Calculations on ordered In0.25Al0.75As (R3m) ((0001) plane strained biaxially by +0.8%) with SevenNet-l3i5 (machine-learned potential) yield an energy relative to the unstrained structure of 1.186 meV per atom and a mean in-plane stress (negative in compression) of 0.940 GPa.

Calculations on SnSiO4 (Imm2) (at 7.5 GPa) with PET-MAD-S 1.6 (machine-learned potential) yield a volume of 16.9 Å^3/atom.

With GGA-PBE, we obtain for ordered Sr0.5Ca0.5VO3 (P4/mmm) a volume of 11.3 Å^3/atom.

With MACE-MPA-0 (machine-learned potential), we obtain for Li2SrNb2O7 (I4/mmm) (+3% biaxial strain in the (001) plane) an energy relative to the unstrained structure of 18.25 meV per atom and a mean in-plane stress (negative in compression) of 7.618 GPa.

With SCAN, we obtain for strontium titanate (Amm2) a volume of 12.0 Å^3/atom. Measurements on SrTiO3 (Pm-3m) find a volume of 11.91 Å³/atom (diffraction).

With GGA-PBEsol, we obtain for ordered AgTa0.5Nb0.5O3 (C2/c) (remark: doubtful: it includes the strain energy of another functional's geometry) a ΔHf of -1.95 eV atom⁻¹.

With GGA-PBE, we obtain for MgPd3 (Cmmm) (-1.2% uniaxial strain along [001]) a longest Mg–X distance (X = first-shell neighbor) of 2.912 angstrom and a mean strain normal to the load axis of 0.461 %.

With r2SCAN+rVV10, we obtain for Al2GaBAs4 (P-42m) ((001) plane strained biaxially by +1.2%) a reciprocal of the direction-averaged inverse hole effective mass of 0.193 m₀.

Calculations on gallium ferrite (R32) with PBEsol+U yield a magnetization M of 0.00 μ_B/atom. As measured, FeGaO3 (orthorhombic Pc2_1n, Pna21) has a saturation moment per atom of 0.09 μB (ceramic, 5 K, vibrating sample magnetometry).

Calculations on ScTaAl2 (Pmn21) ((001) plane strained biaxially by -2%) with LAK yield an electronic DOS in a window of about ±0.2 eV centered on the Fermi energy of 0.582 states/eV per atom.

With GGA-PBE, we obtain for CoNiGeSi (P21) ((010) plane strained biaxially by -1.5%) a volume of 11.8 Å^3/atom.

With SevenNet-0 (machine-learned potential), we obtain for ordered Hg0.5Zn0.5S0.5Se0.5 (P3m1) ((0001) plane strained biaxially by -3%) an energy relative to the unstrained structure of 11.89 meV per atom and a mean in-plane stress (negative in compression) of -2.621 GPa.

Calculations on Sn2STe (Pm) (-1.5% biaxial strain in the (010) plane) with GGA-PBE yield an energy relative to the unstrained structure of 2.277 meV per atom and a mean in-plane stress (negative in compression) of -0.805 GPa.

With GGA-PBE, we obtain for a sheet of HfMoTe4 (-0.8% biaxial strain in its plane) a calculated electronic band gap of 0.00 eV.

Calculations on Ag3Cu3Sn2 (Pm) (under uniaxial strain of +1.6% in the [001] direction, other dimensions fixed) with PET-OMat-S (machine-learned potential) yield an energy relative to the unstrained structure of 1.402 meV per atom and an axial stress under uniaxial loading (tensile positive) of 1.601 GPa.

With GGA-PBEsol, we obtain for rocksalt chromium nitride (remark: not the ground state) a magnetization M of 0.97 μ_B/atom.

Calculations on antimony telluride (R-3m) (under 1.5 GPa) with CHGNet 0.3.0+D3(BJ) (machine-learned potential) yield a volume of 30.4 Å^3/atom. When Sb2Te3 (R-3m) at ambient pressure is measured, the volume is 31.97 Å³/atom (302 K, diffraction).

Calculations on BaSrTi2O6 (R3m) (+2% biaxial strain in the (0001) plane, other dimensions held) with rigid-ion Morse (force field) (remark: doubtful) yield an energy relative to the unstrained structure of 12.25 meV per atom and a mean in-plane stress (negative in compression) of 7.496 GPa.

Calculations on Ag3In3Sn2 (Pmm2) (at 4 GPa) with r²SCAN yield an a of 4.442 angstrom, a unit-cell parameter b of 6.065 angstrom, a c-axis length of 6.498 angstrom, a density ρ of 8.589 g/cm^3, an average nearest-neighbour interatomic distance of 2.881 angstrom and a shortest Ag nearest-neighbour distance of 2.786 angstrom.

Calculations on Ba2CaTi3O9 (Cmmm) (under +1.2% shear between [001] and [100]) with MACE-MPA-0+D3(BJ) (machine-learned potential) yield an energy relative to the unstrained structure of 0.641 meV per atom and a shear stress of 1.384 GPa.

With PET-OMAD-S (machine-learned potential), we obtain for Mg2TiGeO6 (R3) (-3% biaxial strain in the (0001) plane) a volume of 9.6 Å^3/atom.

With r2SCAN+rVV10, we obtain for CrVS2Se2 (P3m1) a calculated electronic band gap of 0.00 eV.

With GGA-PBE, we obtain for Ti3InN4 (Pm-3m) a density ρ of 6.207 g/cm^3, an average nearest-neighbour interatomic distance of 2.191 angstrom, an a of 4.382 angstrom and an avg. NN distance at the Ti site (6 neighbors) of 2.191 angstrom.

Calculations on a sheet of HgBr2 with r²SCAN (remark: doubtful) yield a reciprocal of the direction-averaged inverse hole effective mass of 1.136 m₀.

Calculations on wurtzite gallium arsenide (-2.4% [1-100] uniaxial strain) with r²SCAN yield a lowest zone-center optical phonon frequency (negative if imaginary) of 59.31 cm-1.

With r²SCAN, we obtain for Ag3Sb (Pmm2) a longest Sb–X distance (X = first-shell neighbor) of 3.189 angstrom.

With GGA-PBE, we obtain for nickel monosilicide (Pnma) (keeping the PtSi lattice) an average nearest-neighbour interatomic distance of 2.409 angstrom and an avg. NN distance at the Ni site (10 neighbors) of 2.698 angstrom.

With r²SCAN, we obtain for C2Si3 (R-3m) an electronic DOS in a window of about ±0.2 eV centered on the Fermi energy of 0.223 states/eV per atom.

With GGA-PBE, we obtain for ordered Zr1.5Ti0.5N (Imma) (Ima2-type ordering) a ΔHf of -1.24 eV atom⁻¹.

Calculations on LuScSi2O7 (C2) (+1.6% biaxial strain in the (010) plane) with B3LYP yield a calculated electronic band gap of 6.93 eV.

Calculations on HfCrSb2 (P-3m1) ((0001) plane strained biaxially by +1%) with PET-OMat-S (machine-learned potential) yield an energy relative to the unstrained structure of 1.092 meV per atom and a mean in-plane stress (negative in compression) of 0.803 GPa.

With GGA-PBE, we obtain for ordered Ga1.5Al0.5O3 (Cm) (+1.6% [010] uniaxial strain) a calculated electronic band gap of 2.37 eV. Measurements on Ga1.5Al0.5O3 (alloy, monoclinic beta, C2/m) find a band gap of 5.15 eV (film, XPS energy loss onset).